Calculated properties

Compound, Symmetry, Theory, Theoretical band gap E_g [eV], experiment
TlScS2, P63/mmc, r²SCAN, 1.20, band gap = 1.51 eV (optical)
BeCN₂, "Cmc2₁, No. 36", HSE06, 1.97, -
La₃InO₆, "Cmc2₁, No. 36", HSE06, 4.28, -
Hf4CN3, Pm-3m, r²SCAN, 0.00, -
BaPtI, "Pnma, No. 62", HSE06, 0.00, -
Cs₃YI₆, "P2₁/c, No. 14", PBE0, 5.28, -
BeAlVO4, Pnma, r²SCAN, 0.45, -
TlBaCaY(C2O4)4·8H2O, I-4, HSE06, 4.50, -
FrLi₃Al₈Sb₄Te₈, "P1, No. 1", r²SCAN+D4, 1.42, -
MgHfSi₂O₇, "Imma, No. 74", HSE06, 5.12, -
Ga2AlN3, P-4m2, r²SCAN, 2.36, "Ga2AlN3 (alloy, P63mc): band gap = 4.09 eV (film, photoluminescence peak)"
Mg₃HfO₂(BO₃)₂, "P2₁/c, No. 14", HSE06, 6.52, -
PbHf₆O₁₃, "P1̄, No. 2", HSE06, 3.95, -
Gd4Hf3O12, R3, r²SCAN, 4.12, -
RbAcTe₂, "R3̄m, No. 166", HSE06, 2.60, -
ordered Sr₀.₅Ca₀.₅Te₀.₅Se₀.₅, "R3m, No. 160", HSE06, 2.38, -